DFT results

- Sb3AlNAs3 [Cm], +1.5% biaxial strain in the (001) plane: GGA-PBEsol computed band gap 0.00 eV
- YNi$_2$B$_2$C [I4/mmm, tetragonal], +2.4% (100) biaxial strain, out-of-plane dimension fixed: GGA-PBEsol electron-phonon resistivity at 300 K 36.2 μΩ-cm [expt.: unstrained YNi2B2C (I4/mmm): resistivity = 50 μΩ cm (polycrystal, 300 K, four-probe)]